With DFT (PBE), we obtain for orthorhombic perovskite barium metatitanate (+1.5% uniaxial deformation along [100]) a V/N of 13.4 Å^3/atom. Experimentally, unstrained BaTiO3 (Amm2) has a volume of 12.87 Å³/atom (diffraction).
With DFT-LDA, we obtain for NbO2 (Pa-3) a V/N of 10.4 Å^3/atom. Experiment gives NbO2 (I41/a) a volume of 11.72 Å³/atom (diffraction).